Crystal; Symmetry; Case; experimental value; Method; Theoretical direct gap Eg,dir [eV]
SiGe; Pmma; (001) slab, hydrogen-terminated film, 5.5 Å thick; -; HSEsol; 2.659
NaBiSe2; R3m; (11-20) slab, 9.8 Å thin film; -; r2SCAN+D3(BJ); 1.703
YInAl2N4; R3m; -; -; PBE; 1.909
dizinc stannate; Pbam; (010) slab, 4.9 Å thin film; -; HSE06@PBE; 3.462
ScAlGaN3; C2/c; (010) slab, 9.3 Å thin film; -; PBE; 1.680
In2Ga2AlSb5; R3m; (11-20) slab, 9.0 Å thin film; -; HSE06; 1.527
Sb2SeTe2; Pm; sheet, 2 layers; bulk Sb2SeTe2 (alloy, R-3m): band gap 0.42 eV (98 K, FTIR); HSE06@PBE; 0.644
In2GaSe3; P1; ultrathin sheet, 2 layers thick; -; r²SCAN; 1.667
alpha-dibismuth triselenide; -; ultrathin sheet, 2 layers thick; Bi2Se3 (tetradymite-type, 6 quintuple layers, R-3m): optical gap 0.5 eV (few layers, film, 6 layers, optical absorption); PBE0@PBE; 1.557
wurtzite cadmium monoxide; -; (11-20) slab, 7.3 Å thin film; bulk CdO (Fm-3m): smallest direct gap 2.2 eV; LDA; 0.710
GaAl2P3; Imm2; (100) slab, 3.9 Å thin film; -; HSE06@PBE; 3.093
Sn2BiNbO6; R3; ultrathin sheet, 2 layers thick; -; r2SCAN+rVV10; 2.507